When ZnGaAsS [Pmn21] is calculated with DFT-HSE06, the computed band gap is 1.98 eV. We ran an optimally tuned hybrid on perovskite MgKF3 [Pm-3m] and found that its computed band gap is 13.17 eV. We ran r2SCAN+U on Sn4Cu3CaO12 [Im-3] and found that its computed band gap is 2.21 eV. When Ba3Sb2O8 [R-3m] is calculated with DFT-r2SCAN, the computed band gap is 3.63 eV. When BiPtSc [F-43m] is calculated with DFT-HSE06, the computed band gap is 0.00 eV. When Zn3CdSe4 [P-43m] is calculated with DFT-HSE06, the computed band gap is 2.04 eV. Experiment gives Zn3CdSe4 (alloy, F-43m) a band gap of 2.46 eV (film, 15 K, photoluminescence). When VMg4O5 [C2/m] is calculated with DFT-HSE06, the computed band gap is 3.32 eV. When PbS3 [P21/m] is calculated with DFT-HSE06, the computed band gap is 0.59 eV. When ullmannite-type IrSbSe is calculated with DFT-HSE06, the computed band gap is 1.91 eV. We ran DFT-HSE06 on Ba2As2Se5 [P21] and found that its computed band gap is 1.65 eV. As measured, it has a band gap of 1.45 eV (monoclinic Ba2As2Se5 type, powder, diffuse reflectance). When tetragonal Ru2Si3 [P-4c2] is calculated with DFT-HSE06, the computed band gap is 0.82 eV. In experiments on it, the band gap is 0.44 eV (tetragonal (high-temperature), high-temperature phase, from resistivity, resistivity vs temperature). We ran DFT-HSE06 on NbTe5 [Cmcm] and found that its computed band gap is 0.00 eV. When In2GeTe [I-42d] is calculated with DFT-HSE06, the computed band gap is 0.41 eV. When SrCsH3 [Pm-3m] is calculated with DFT-HSE06, the computed band gap is 3.85 eV. When SrBa4O5 [R-3m] is calculated with DFT-HSE06, the computed band gap is 3.50 eV. When CsVN2 [Fd-3m] is calculated with DFT-r2SCAN, the computed band gap is 0.77 eV. We ran r2SCAN+rVV10 on Ga2Ag2Te3Se [C2] and found that its computed band gap is 0.77 eV. When KLiSi2O5 [P21] is calculated with DFT-HSE06, the computed band gap is 6.54 eV. We ran G0W0 with spin-orbit coupling on Ag3Ga(PO4)2 [C2/m] and found that its computed band gap is 3.72 eV. We ran r2SCAN+U on NiK2O2 [I4/mmm] and found that its computed band gap is 2.63 eV. We ran DFT-r2SCAN on YCuSeS [P3m1] and found that its computed band gap is 1.49 eV. We ran DFT-r2SCAN on ThLa2H6 [I4/mmm] and found that its computed band gap is 0.00 eV. We ran r2SCAN+U on Magnéli phase V3O5 [P2/c] and found that its computed band gap is 0.56 eV. Experimentally, it has an optical gap of 0.62 eV (298 K). We ran DFT-r2SCAN on Ti2Fe5Li5O12 [P1] and found that its computed band gap is 0.33 eV.